PBE predicts that bismuth antimonide in P2_1/m, monoclinic has a lattice constant a of 4.757 Å, a lattice constant b of 4.472 Å, a lattice constant c of 6.524 Å, a density of 7.941 g/cm³, a mean distance to the nearest neighbour of 2.991 Å and a β of the conventional cell of 94.72 °. As measured, BiSb (R-3m) has a density of 8.392 g/cm³ (284.15 K, specific gravity of Bi-Sb alloy).
PET-MAD-S 1.6 (machine-learned potential) gives GeSi3O8 in C2/m, monoclinic (+2% uniaxial strain along [001]) a volume of 8.2 Å³/atom.
LAK predicts that HfY2SiO7 in Cm, monoclinic (remark: doubtful) has a hole mass (harmonic mean over directions) of 1.750 m_e.
LDA predicts that AgTi2 in I4/mmm, tetragonal (+1.5% uniaxial strain along [110]) has a mean transverse strain of -0.578 %.
PBEsol gives alpha-berlinite aluminium orthophosphate a lowest optical phonon at the zone centre (negative if imaginary) of 43.70 cm⁻¹, a mean electronic relative permittivity of 2.408, a long-wavelength refractive index (mean over directions) of 1.552 and a birefringence (extraordinary less ordinary index) of 0.010. In the lab, it shows an electronic permittivity of 2.32 (in the basal plane, optical value quoted from Weber's handbook) and a refractive index of 1.529 (berlinite, hexagonal, at 589 nm).
HSE06@PBE predicts that NbLuP2I2 in Pm, monoclinic (+1.5% biaxial strain in the (100) plane) has a calculated band gap of 1.86 eV.
PW91 gives AlLu2Mg in Fm-3m, cubic a volume of 23.2 Å³/atom.
WC gives defect chalcopyrite mercury selenogallate (-3% biaxial strain in the (110) plane, other dimensions held) a hole mass (harmonic mean over directions) of 0.227 m_e.